Calculated properties

formula  symmetry  case  observed  method  result
B2PSb  I-42d  -  -  DFT (PBEsol)  elastic stiffness constant C33 252.3 GPa; elastic stiffness constant C44 141.9 GPa; Poisson's ratio (Hill) 0.161; calculated Vickers hardness (empirical relation) 17.89 GPa; longitudinal sound velocity vl (polycrystalline) 7.625 km/s; transverse elastic wave velocity in the polycrystal 4.845 km/s
trigonal ordered Rb₀.₅K₂.₅As  P3m1, no. 156  -  -  r2SCAN meta-GGA  elastic stiffness constant C33 31.25 GPa; elastic stiffness constant C44 5.20 GPa; Poisson's ratio (Hill) 0.285; longitudinal sound velocity vl (polycrystalline) 3.202 km/s; transverse elastic wave velocity in the polycrystal 1.756 km/s; Debye temperature from elastic wave velocities 173.2 K
tetragonal NbAsO₅  P4/nmm, no. 129  -  -  r2SCAN meta-GGA  elastic stiffness constant C33 116.9 GPa; elastic stiffness constant C44 44.67 GPa; Poisson's ratio (Hill) 0.280; longitudinal sound velocity vl (polycrystalline) 6.288 km/s; transverse elastic wave velocity in the polycrystal 3.479 km/s; Debye temperature from elastic wave velocities 490.3 K
tetragonal Cs₂ScBr₅  P4/mmm, no. 123  constrained to the Cs₂ScCl₅ lattice  -  DFT (PBEsol)  elastic stiffness constant C33 83.12 GPa; elastic stiffness constant C44 10.12 GPa; Poisson's ratio (Hill) 0.300; longitudinal sound velocity vl (polycrystalline) 2.962 km/s; transverse elastic wave velocity in the polycrystal 1.583 km/s; Debye temperature from elastic wave velocities 162.4 K
hexagonal La₃Zn₄Si₂  P6̄2m, no. 189  -  -  r2SCAN meta-GGA  elastic stiffness constant C33 130.6 GPa; elastic stiffness constant C44 58.99 GPa; Poisson's ratio (Hill) 0.348
trigonal CaZrSO₆  P312, no. 149  -  -  DFT (PBEsol)  elastic stiffness constant C33 124.0 GPa; elastic stiffness constant C44 39.58 GPa; Poisson's ratio (Hill) 0.305; longitudinal sound velocity vl (polycrystalline) 6.793 km/s; transverse elastic wave velocity in the polycrystal 3.596 km/s; Debye temperature from elastic wave velocities 522.9 K
hexagonal YPd₂Al₃  P6/mmm, no. 191  -  -  r2SCAN meta-GGA  elastic stiffness constant C33 257.9 GPa; elastic stiffness constant C44 72.57 GPa; Poisson's ratio (Hill) 0.259; longitudinal sound velocity vl (polycrystalline) 6.012 km/s; transverse elastic wave velocity in the polycrystal 3.427 km/s; Debye temperature from elastic wave velocities 437.4 K
hexagonal Mo₂ZnN  P6₃/mmc, no. 194  -  -  DFT (PBEsol)  elastic stiffness constant C33 391.2 GPa; elastic stiffness constant C44 135.8 GPa; Poisson's ratio (Hill) 0.348; longitudinal sound velocity vl (polycrystalline) 6.121 km/s; transverse elastic wave velocity in the polycrystal 2.957 km/s; Debye temperature from elastic wave velocities 428.1 K
rhombohedral CaNiF₆  R3̄, no. 148  -  -  HSE06 hybrid DFT  elastic stiffness constant C33 58.83 GPa; elastic stiffness constant C44 33.51 GPa; longitudinal sound velocity vl (polycrystalline) 3.687 km/s; transverse elastic wave velocity in the polycrystal 2.400 km/s; Debye temperature from elastic wave velocities 328.3 K
tetragonal CaNi₂Al  P4/mmm, no. 123  -  -  DFT (PBEsol)  elastic stiffness constant C33 147.1 GPa; elastic stiffness constant C44 45.24 GPa; Poisson's ratio (Hill) 0.325
tetragonal Ru₄PdGa₅  P4/mmm, no. 123  -  -  DFT (PBEsol)  elastic stiffness constant C33 312.2 GPa; elastic stiffness constant C44 95.63 GPa; Poisson's ratio (Hill) 0.318; longitudinal sound velocity vl (polycrystalline) 5.574 km/s; transverse elastic wave velocity in the polycrystal 2.879 km/s; Debye temperature from elastic wave velocities 402.7 K
Ba2Pd6SiAs  R-3m  -  -  r2SCAN meta-GGA  elastic stiffness constant C33 130.4 GPa; elastic stiffness constant C44 21.44 GPa; Poisson's ratio (Hill) 0.376; longitudinal sound velocity vl (polycrystalline) 4.028 km/s; transverse elastic wave velocity in the polycrystal 1.797 km/s; Debye temperature from elastic wave velocities 217.6 K
Sr4PdAg3  R-3m  -  -  r2SCAN meta-GGA  elastic stiffness constant C33 56.73 GPa; elastic stiffness constant C44 15.69 GPa; Poisson's ratio (Hill) 0.305; longitudinal sound velocity vl (polycrystalline) 3.119 km/s; transverse elastic wave velocity in the polycrystal 1.652 km/s; Debye temperature from elastic wave velocities 180.1 K
Cd2ZnS3  P3m1  -  -  r2SCAN meta-GGA  elastic stiffness constant C33 118.2 GPa; elastic stiffness constant C44 16.82 GPa; Poisson's ratio (Hill) 0.358; longitudinal sound velocity vl (polycrystalline) 4.484 km/s; transverse elastic wave velocity in the polycrystal 2.111 km/s; Debye temperature from elastic wave velocities 247.7 K
hexagonal La₂O₃  -  -  Debye temperature 433 K  r2SCAN meta-GGA  elastic stiffness constant C33 133.8 GPa; elastic stiffness constant C44 63.77 GPa; Poisson's ratio (Hill) 0.343; longitudinal sound velocity vl (polycrystalline) 5.215 km/s; transverse elastic wave velocity in the polycrystal 2.547 km/s; Debye temperature from elastic wave velocities 335.1 K
trigonal Rb₂AgCoCl₆  P3̄m1, no. 164  -  -  r2SCAN meta-GGA  elastic stiffness constant C33 31.47 GPa; elastic stiffness constant C44 1.88 GPa; Poisson's ratio (Hill) 0.302
hexagonal NbRh₃  P6₃/mmc, no. 194  -  -  HSE06 hybrid DFT  elastic stiffness constant C33 551.8 GPa; elastic stiffness constant C44 129.4 GPa; Poisson's ratio (Hill) 0.279; longitudinal sound velocity vl (polycrystalline) 6.439 km/s; transverse elastic wave velocity in the polycrystal 3.565 km/s; Debye temperature from elastic wave velocities 488.2 K
RuNi3Al4  P4/mmm  -  -  DFT (PBEsol)  elastic stiffness constant C33 263.6 GPa; elastic stiffness constant C44 130.8 GPa; Poisson's ratio (Hill) 0.276; longitudinal sound velocity vl (polycrystalline) 6.902 km/s; transverse elastic wave velocity in the polycrystal 3.838 km/s; Debye temperature from elastic wave velocities 554.1 K
tetragonal Tl₂CdPbS₄  I4̄2m, no. 121  -  -  DFT (PBEsol)  elastic stiffness constant C33 83.73 GPa; elastic stiffness constant C44 9.96 GPa; Poisson's ratio (Hill) 0.309; longitudinal sound velocity vl (polycrystalline) 2.634 km/s; transverse elastic wave velocity in the polycrystal 1.385 km/s; Debye temperature from elastic wave velocities 157.7 K
tetragonal Ti₈Ru₃Cu₅  P4mm, no. 99  -  -  r2SCAN meta-GGA  elastic stiffness constant C33 198.3 GPa; elastic stiffness constant C44 82.28 GPa; Poisson's ratio (Hill) 0.327; longitudinal sound velocity vl (polycrystalline) 5.738 km/s; transverse elastic wave velocity in the polycrystal 2.907 km/s; Debye temperature from elastic wave velocities 399.1 K
tetragonal Ti₅Au  P4/mmm, no. 123  -  -  DFT (PBEsol)  elastic stiffness constant C33 162.5 GPa; elastic stiffness constant C44 77.19 GPa; Poisson's ratio (Hill) 0.330; longitudinal sound velocity vl (polycrystalline) 5.147 km/s; transverse elastic wave velocity in the polycrystal 2.592 km/s; Debye temperature from elastic wave velocities 339.4 K
Cu3TeS3F  R3m  -  -  DFT (PBEsol)  elastic stiffness constant C33 113.3 GPa; elastic stiffness constant C44 10.30 GPa; Poisson's ratio (Hill) 0.385; longitudinal sound velocity vl (polycrystalline) 4.371 km/s; transverse elastic wave velocity in the polycrystal 1.892 km/s; Debye temperature from elastic wave velocities 242.7 K
tetragonal AgGaTe₂  I4̄2d, no. 122  -  longitudinal speed of sound 2.99 km/s, Debye temperature 212 K (chalcopyrite)  r2SCAN meta-GGA  elastic stiffness constant C33 59.00 GPa; elastic stiffness constant C44 24.76 GPa; Poisson's ratio (Hill) 0.328; longitudinal sound velocity vl (polycrystalline) 3.473 km/s; transverse elastic wave velocity in the polycrystal 1.758 km/s; Debye temperature from elastic wave velocities 187.5 K
rhombohedral Mg₃MoO₆  R3, no. 146  -  -  DFT (PBEsol)  elastic stiffness constant C33 248.5 GPa; elastic stiffness constant C44 70.47 GPa; Poisson's ratio (Hill) 0.282; longitudinal sound velocity vl (polycrystalline) 7.730 km/s; transverse elastic wave velocity in the polycrystal 4.261 km/s; Debye temperature from elastic wave velocities 646.6 K
rhombohedral MgCdC₂O₆  R3̄, no. 148  constrained to the MgFeC₂O₆ lattice  -  r2SCAN meta-GGA  elastic stiffness constant C33 176.7 GPa; elastic stiffness constant C44 61.58 GPa; Poisson's ratio (Hill) 0.338; longitudinal sound velocity vl (polycrystalline) 7.543 km/s; transverse elastic wave velocity in the polycrystal 3.735 km/s; Debye temperature from elastic wave velocities 591.1 K
trigonal Cd₃Hg₂ZnSe₆  P3m1, no. 156  -  -  r2SCAN meta-GGA  elastic stiffness constant C33 90.66 GPa; elastic stiffness constant C44 12.90 GPa; Poisson's ratio (Hill) 0.368; longitudinal sound velocity vl (polycrystalline) 3.393 km/s; transverse elastic wave velocity in the polycrystal 1.550 km/s; Debye temperature from elastic wave velocities 171.2 K
tetragonal MnPd₈  I4/mmm, no. 139  -  -  r2SCAN meta-GGA  elastic stiffness constant C33 219.2 GPa; elastic stiffness constant C44 92.11 GPa; Poisson's ratio (Hill) 0.339; longitudinal sound velocity vl (polycrystalline) 4.794 km/s; transverse elastic wave velocity in the polycrystal 2.365 km/s; Debye temperature from elastic wave velocities 321.2 K
hexagonal YScCS  P6₃mc, no. 186  -  -  r2SCAN meta-GGA  elastic stiffness constant C33 259.2 GPa; elastic stiffness constant C44 81.47 GPa; Poisson's ratio (Hill) 0.220; longitudinal sound velocity vl (polycrystalline) 7.352 km/s; transverse elastic wave velocity in the polycrystal 4.406 km/s; Debye temperature from elastic wave velocities 561.5 K
hexagonal LaTlSeTe  P6̄m2, no. 187  constrained to the YTlSeTe lattice  -  HSE06 hybrid DFT  elastic stiffness constant C33 78.75 GPa; elastic stiffness constant C44 27.87 GPa; Poisson's ratio (Hill) 0.305; longitudinal sound velocity vl (polycrystalline) 3.278 km/s; transverse elastic wave velocity in the polycrystal 1.736 km/s; Debye temperature from elastic wave velocities 182.2 K
hexagonal SrMg₆Zn₄  P6̄m2, no. 187  -  -  r2SCAN meta-GGA  elastic stiffness constant C33 96.08 GPa; elastic stiffness constant C44 36.56 GPa; Poisson's ratio (Hill) 0.242; longitudinal sound velocity vl (polycrystalline) 4.840 km/s; transverse elastic wave velocity in the polycrystal 2.822 km/s; Debye temperature from elastic wave velocities 337.0 K
trigonal Ag₂TiN₂  P3̄m1, no. 164  -  -  DFT (PBEsol)  elastic stiffness constant C33 231.5 GPa; elastic stiffness constant C44 19.61 GPa; Poisson's ratio (Hill) 0.373; longitudinal sound velocity vl (polycrystalline) 5.370 km/s; transverse elastic wave velocity in the polycrystal 2.419 km/s; Debye temperature from elastic wave velocities 353.6 K
tetragonal Ta₂Pt₂AlIn  P4̄m2, no. 115  -  -  HSE06 hybrid DFT  elastic stiffness constant C33 276.8 GPa; elastic stiffness constant C44 98.82 GPa; Poisson's ratio (Hill) 0.300; longitudinal sound velocity vl (polycrystalline) 4.812 km/s; transverse elastic wave velocity in the polycrystal 2.573 km/s; Debye temperature from elastic wave velocities 320.2 K